{"compound": "LaTaSi3", "space_group": "P6_3/mmc, No. 194", "method": "DFT-r2SCAN", "bulk modulus K [GPa]": 126}
{"compound": "CoRu3In", "space_group": "Cm, No. 8", "system": "(100) slab", "method": "DFT-r2SCAN", "energy of hydrogen adsorption with the regularized-restored SCAN (r²SCAN) functional [eV]": -0.40, "energy of nitrogen adsorption with the regularized-restored SCAN (r²SCAN) functional [eV]": -1.02, "r2SCAN-calculated ΔΔE_ads(H − N) [eV]": 0.623}
{"compound": "CaNiIn2", "space_group": "Cmcm", "method": "DFT-PBEsol", "volumetric mass density [g/cm3]": 6.58, "energy relative to competing phases [meV per atom]": -26, "N(EF) [per eV per atom]": 0.48}
{"compound": "GaAlN2", "space_group": "P3m1", "method": "RPA on RPBE's orbitals, for r²SCAN+rVV10's lowest face", "surface energy γ (RPA) [J/m²]": 2.20}
{"compound": "scheelite-type BaWO4", "space_group": "I41/a", "method": "DFT-r2SCAN", "volumetric mass density [g/cm3]": 6.33, "energy relative to competing phases [meV per atom]": -88, "cohesion energy [eV per atom]": 6.42, "observed": "density 6.4 g/cm³ (tetragonal)"}
{"compound": "Cd4BeTe5", "space_group": "I-4, No. 82", "system": "(310) slab", "method": "r²SCAN+rVV10", "surface energy σ [J/m²]": 0.50}
{"compound": "NaPrO2", "space_group": "I41/amd", "method": "DFT-r2SCAN", "formation energy [eV per atom]": -2.81}
{"compound": "Sc3Zr5N8", "space_group": "R-3m, No. 166", "system": "neutral point defect Vac(N), nitrogen-rich environment", "method": "DFT-r2SCAN", "E_form [eV]": 3.97}
{"compound": "Co16CrGe7O32", "space_group": "P-43m, No. 215", "method": "DFT-HSE06", "remark": "the magnetic order is undecided", "total magnetic moment per atom [μ_B/atom]": 0.82}
{"compound": "SrGd2O4", "space_group": "Pnma, No. 62", "method": "DFT-HSE06", "calculated smallest direct band-gap energy Eg,dir [eV]": 5.07, "calculated E_gap with SO coupling [eV]": 5.03}
{"compound": "Y2ScN3", "space_group": "P-3m1", "method": "DFT-HSE06", "formation energy [eV per atom]": -1.84}
{"compound": "Ba2Si5N8", "space_group": "Pmn2_1, No. 31", "system": "start: r²SCAN", "method": "GW (G₀W₀@r²SCAN)", "calculated energy gap [eV]": 4.69, "observed": "optical gap 4.0 eV (reflection spectrum)"}
{"compound": "ScAl3N4", "space_group": "Amm2", "system": "Be on Al's site", "method": "r²SCAN, against HSE06's band edges", "deepest defect level measured from the nearest band edge [eV]": 1.58, "EA − EV of the dopant [eV]": 1.58}
{"compound": "Cr3N2", "space_group": "R-3c, No. 167", "system": "(11-26) slab", "method": "DFT-r2SCAN", "work function φ [eV]": 4.00}
{"compound": "Ti2Ge3Si", "space_group": "Pmma, No. 51", "system": "(112) slab", "method": "DFT-r2SCAN", "work function φ [eV]": 4.41}
{"compound": "Mg8SnGe7As12P4", "space_group": "P1, No. 1", "method": "r²SCANh", "total magnetic moment per atom [μ_B/atom]": 0.00}
{"compound": "HgCd3Se4", "space_group": "P-43m, No. 215", "method": "DFT-HSE06", "calculated smallest direct band-gap energy Eg,dir [eV]": 1.06, "calculated E_gap with SO coupling [eV]": 0.93}
{"compound": "Hf5BN4", "space_group": "I4/m, No. 87", "method": "DFT-r2SCAN", "bulk modulus K [GPa]": 255}
{"compound": "β-LaSc3(BO3)4", "space_group": "R32, No. 155", "method": "DFT-r2SCAN", "bulk modulus K [GPa]": 160}
{"compound": "Sr2GeS4", "space_group": "P2_1/m, No. 11", "method": "DFT-r2SCAN", "volumetric mass density [g/cm3]": 3.52, "energy relative to competing phases [meV per atom]": -43, "cohesion energy [eV per atom]": 4.39, "observed": "density 3.56 g/cm³ (monoclinic, calculated from X-ray cell)"}
{"compound": "K3Ca2F7", "space_group": "I4/mmm, No. 139", "method": "TDDFT on the F centre (PBE0, in an embedded cluster)", "average TD-DFT excitation energy of the F-center absorption band [eV]": 2.98, "position of the lowest-energy component of the F-center band from time-dependent DFT [eV]": 2.74, "splitting of the F-center band components at the TD-DFT level [eV]": 0.73}
{"compound": "SrZnO2", "space_group": "Pnma, No. 62", "system": "point defect He(i)", "method": "DFT-r2SCAN", "Δμ_tot of the cell upon incorporation of a single He atom [Bohr magnetons]": 0.00}
{"compound": "PbPt7(SO4)8", "space_group": "P-1, No. 2", "method": "DFT-HSE06", "calculated E_gap with SO coupling [eV]": 2.99, "volumetric mass density [g/cm3]": 5.20, "energy relative to competing phases [meV per atom]": 37}
{"compound": "Tl2Cu2SnTe4", "space_group": "Ibam, No. 72", "system": "(110) slab", "method": "r²SCAN+rVV10", "surface energy σ [J/m²]": 0.31}
{"compound": "BaGa2GeS6", "space_group": "P1, No. 1", "system": "(010) slab", "method": "DFT-r2SCAN", "surface energy σ [J/m²]": 0.41}
{"compound": "Mg2SCl2", "space_group": "P-3m1, No. 164", "system": "(0001) slab", "method": "r²SCAN+rVV10", "IP [eV]": 7.09}
{"compound": "Zr3OsO", "space_group": "Cmcm, No. 63", "system": "(130) slab", "method": "DFT-r2SCAN", "surface energy σ [J/m²]": 1.82}
{"compound": "TmAgSn", "space_group": "P6_3mc, No. 186", "method": "r²SCAN+rVV10", "average volume per atom [Å^3/atom]": 22.6}
{"compound": "Ge4SeS3", "space_group": "P-1, No. 2", "system": "(001) slab", "method": "r²SCAN+D4", "surface energy σ [J/m²]": 0.22}
{"compound": "B6O", "space_group": "R-3m, No. 166", "method": "DFT-r2SCAN", "G-modulus [GPa]": 220, "elastic modulus [GPa]": 504, "observed": "shear modulus 204 GPa, Young's modulus 484 GPa (polycrystal, 99% dense, pulse-echo ultrasound)"}
{"compound": "CuAl2AsSe2", "space_group": "I-4m2", "method": "r²SCAN+rVV10", "formation energy E_f of the most favorable swap defect between two different elements [eV]": 0.74}
{"compound": "beta-CdP2", "system": "point defect C(i)", "method": "DFT-r2SCAN", "remark": "with the framework broken", "binding energy of an extra carbon atom to the host lattice [eV]": -3.35}